With vdW-DF2, we obtain for the point defect Sn<sub>Bi</sub> in SrBiNO<sub>5</sub> (P1) (1 out of 4) a calculated ε(lowest unoccupied) − ε(highest occupied) of 0.387 eV.
Calculations on the point defect Nb<sub>Mo</sub> (site 3 of 3) in WMo<sub>6</sub> (I4/mmm) (doped with 3.33% niobium) with DFT-HSE06 yield a DOS within ~0.4 eV of E<sub>F</sub> of 0.428 states/eV per atom.
Calculations on a (001)-oriented surface of MgLa<sub>2</sub> (Cmcm) (8.6 Å slab) with vdW-DF (remark: doubtful: it includes the strain energy of another functional's geometry) yield a γ<sub>surf</sub> of 0.86 J/m^2.
Calculations on a (11-20)-oriented surface of Sc<sub>4</sub>PtNi<sub>2</sub>Au (R-3m) (4.6 Å slab) with DFT-PBEsol yield a work function of 3.39 eV.
Measurements on Ga2SeTe2 (defect zincblende, vacancies without long-range order, F-43m) find a band gap of 1.27 eV (optical transmission and reflectance). Calculations on Ga<sub>2</sub>SeTe<sub>2</sub> (Cc) with DFT-HSE06 yield a calculated E<sub>g</sub>^dir of 2.035 eV.
With r2SCAN-L, we obtain for Zr<sub>2</sub>MoWSi<sub>2</sub> (C2/m) (remark: doubtful: it includes the strain energy of another functional's geometry) a mixing enthalpy with respect to I4/mmm ZrMoSi and I4/mmm ZrWSi of 0.854 meV per atom.
With rev-vdW-DF2, we obtain for WMo<sub>2</sub>Ru<sub>5</sub> (Fmm2) a DOS within ~0.4 eV of E<sub>F</sub> of 0.849 states/eV per atom.
Calculations on Mo<sub>3</sub>WS<sub>6</sub> (Pm) with SevenNet-l3i5 (machine-learned potential) yield an enthalpy of formation of -0.67 eV per atom.